NaCa₁₁Sb₆ (P4/nmm)
functional: r2SCAN+rVV10
remark: the magnetic order is undecided
largest local moment: 0.10 μ_B
spontaneous magnetization: 0.02 T
magnitude of the spin polarisation P at the Fermi energy: 33 %

Ag2Co2Te5Se (Pmmn)
functional: DFT-r2SCAN
largest local moment: 0.61 μ_B
spontaneous magnetization: 0.04 T
magnitude of the spin polarisation P at the Fermi energy: 45 %
min(E_non-FM) − EFM: 9 meV per magnetic atom

CsSc4FeOsTe2 (P4/mmm)
functional: DFT-r2SCAN
remark: the magnetic order is undecided
largest local moment: 1.93 μ_B
spontaneous magnetization: 0.02 T
magnitude of the spin polarisation P at the Fermi energy: 21 %
min(E_non-FM) − EFM: 3 meV per magnetic atom

FeTi₃TaO₁₀ (P4₂nm)
functional: r2SCAN+U
largest local moment: 4.02 μ_B
spontaneous magnetization: 0.00 T
min(E_non-FM) − EFM: -8 meV per magnetic atom

Ca₇Mn₁₆BeAs₁₆ (Cm)
functional: DFT-HSE06
largest local moment: 4.34 μ_B
spontaneous magnetization: 0.00 T

Mn5O8 (C2/m)
functional: DFT-r2SCAN
largest local moment: 3.96 μ_B
spontaneous magnetization: 0.00 T
min(E_non-FM) − EFM: -42 meV per magnetic atom
experimental value: ordered moment 2.4 μB (for Mn, 9 K, neutron powder diffraction)

Cs₄Pr₆OsI₁₃ (C2/m)
functional: r2SCAN+rVV10
remark: 4f moments left out; the magnetic order is undecided
largest local moment: 0.07 μ_B
spontaneous magnetization: 0.01 T

Mn₃Bi₂S₂ (I2₁3)
functional: DFT-r2SCAN
largest local moment: 3.70 μ_B
spontaneous magnetization: 0.82 T
magnitude of the spin polarisation P at the Fermi energy: 96 %
min(E_non-FM) − EFM: 73 meV per magnetic atom